DFT results

At the PBE level, MgAg6Cl8 in Fm-3m, #225 shows a calculated VBM–CBM gap of 1.2 eV.
According to PBE, Bi2TiWO8 in C2, #5 has a cell volume per atom of 13 Å³/atom.
At the GFN1-xTB (tight binding) level, ordered Sn0.5Ge0.5 in P6_3/mmc, #194 shows a cell volume per atom of 21 Å³/atom.
At the r2SCAN level, Li2MnSiO4 in Fmm2 shows a maximum local spin moment of 4.349 μ_B.
According to PBEsol, NbCuCo2 in P4/mmm has a mass per unit volume of 9.557 g/cm^3, a mean nearest-neighbor separation of 2.522 Å, a lattice parameter a of 3.776 Å, a lattice constant c of 3.342 Å and a mean bond length between the Nb site and its 12 nearest neighbours of 2.571 Å.
According to PBEsol, WCrS6 in P4/mmm, #123 has a cell volume per atom of 24 Å³/atom.
At the GFN1-xTB (tight binding) level, ordered Sn0.125Si0.875C in P3m1, #156 shows a cell volume per atom of 12 Å³/atom.
At the PBE+D3(BJ) level, GeSi2O6 in C222 (+1.6% uniaxial strain along [100]) shows a calculated VBM–CBM gap of 4.5 eV.
According to PBE+D4, Sb2OSe2 in P4/nmm has a cell volume per atom of 22 Å³/atom.
According to PBEsol, K2AgSbBr6 in Fm-3m, #225 has a calculated direct band gap of 1.833 eV.
According to vdW-DF-C09, a nanosheet of VOCl (-1% equibiaxial in-plane strain) has a magnetic moment of 0.7 Bohr magnetons per atom.
According to r2SCAN, Cd2STe in P3m1 (+3% biaxial strain in the (0001) plane, other dimensions held) (remark: without LO-TO splitting) has a highest Γ-point phonon frequency of 240 1/cm.
At the PBE+D3(BJ) level, BiAsSe2 in P3m1, #156 shows a lattice parameter a of 4.000 Å, a lattice constant c of 22.06 Å, a mass per unit volume of 7.200 g/cm^3 and a mean nearest-neighbor separation of 2.779 Å.
At the PBE level, cubic CdTe (at 4 gigapascals) shows a mh* (harmonic average over directions) of 0.167 m_e. In the lab, CdTe (zincblende, F-43m) at ambient pressure shows a hole mass of 0.66 m_e.
According to PBE, La2NiGaSb4 in P-4m2 has a density of states within about 0.2 eV of the Fermi energy of 0.403 states/eV per atom.
According to optB86b-vdW, Sc3NiC4 in Immm has a density of states within about 0.2 eV of the Fermi energy of 0.269 states/eV per atom.
At the rev-vdW-DF2 level, MoSn2S2Se4 in P-3m1 shows a lattice parameter a of 3.651 Å, a lattice constant c of 17.97 Å, a mass per unit volume of 5.710 g/cm^3, a mean nearest-neighbor separation of 2.618 Å, a d_min(Sn–first shell) of 2.593 Å and a maximum distance from Sn to its first-shell neighbors of 2.685 Å.
At the PBEsol level, SnTe in P6_3/mmc, #194 (starting from the NiAs-type structure) shows a density of states within about 0.2 eV of the Fermi energy of 0.199 states/eV per atom, an average Fermi velocity of 6.666 10⁵ m/s and a ΔE relative to the B1 phase of 57.43 meV/atom.
At the PBEsol level, Rb2AgSbCl6 in Fm-3m (+1.2% biaxial strain in the (111) plane) shows a cell volume per atom of 29 Å³/atom.
According to GFN1-xTB (tight binding), In5PAs4 in I-4m2 (+4.5% biaxial strain in the (001) plane) has a strain energy of 16.13 meV/atom and a mean biaxial stress (tension positive) of 2.016 GPa.
At the PBE level, HfN in P6_3/mmc, #194 (-1.2% [0001] uniaxial strain) shows a cell volume per atom of 12 Å³/atom. Experiment gives unstrained HfN (Fm-3m) a volume of 11.53 Å³/atom (diffraction).
At the PBE level, Ga4NAs3 in Cmmm, #65 (at 8 gigapascals) shows a density of states within about 0.2 eV of the Fermi energy of 0.357 states/eV per atom.
At the LDA level, CoAuRuAl in Pmmm, #47 (at 9 gigapascals) shows a density of states within about 0.2 eV of the Fermi energy of 1.211 states/eV per atom, an average Fermi velocity of 2.134 10⁵ m/s, an electron spin polarization in an energy window around EF of -46.75 % and a maximum local spin moment of 1.356 μ_B.
According to MEAM (force field), CoFe2Ni in P4mm, #99 has a cell volume per atom of 11 Å³/atom.
At the PBEsol level, SrSn2As2 in R-3m (+1.6% biaxial strain in the (0001) plane, other dimensions held) shows a calculated VBM–CBM gap of 0.0 eV.
According to PBE+U, GdNi9Zn2 in R-3m, #166 has an E_f of -0.2 eV/atom.
At the PW91 level, Ga2BAs2Sb in Cm (remark: doubtful) shows a density of states within about 0.2 eV of the Fermi energy of 0.039 states/eV per atom.
According to BLYP, Li3VS4 in P-43m, #215 has a calculated VBM–CBM gap of 1.8 eV.
At the r2SCAN level, ordered Ge0.1Si0.9 in I-4, #82 (in the unit cell of SnSi9) shows a mean nearest-neighbor separation of 2.395 Å and a mean bond length between the Ge site and its 4 nearest neighbours of 2.437 Å.
According to PBEsol, Cd2ZnS2Se in P3m1, #156 (+2.25% isotropic strain within the (0001) plane) has a relative change in the (0001) interplanar spacing of -1.749 %.
At the PET-OMat-S (machine-learned potential) level, ordered Mg0.5Zn0.5O in P3m1, #156 (-1.5% [0001] uniaxial strain) shows a strain energy of 0.963 meV/atom and a uniaxial tensile stress (negative in compression) of -1.604 GPa.
According to PBEsol, BaPd2Sb2 in P4/mmm (+1% biaxial strain in the (001) plane) has a cell volume per atom of 25 Å³/atom.